Calculated properties

Calculations on C22H18N4O6S2 in P21/c, no. 14 (+1% uniaxial strain parallel to [100]) with rVV10 yield a volume of 9.8 Å³/atom. Experimentally, unstrained C22H18N4O6S2 (P21/c) has a volume of 9.99 Å³/atom (123 K, diffraction).
With DFT (r2SCAN), we obtain for Li3AcAs2 in P-3m1, no. 164 a hole mass (harmonic mean over directions) of 0.388 m_e.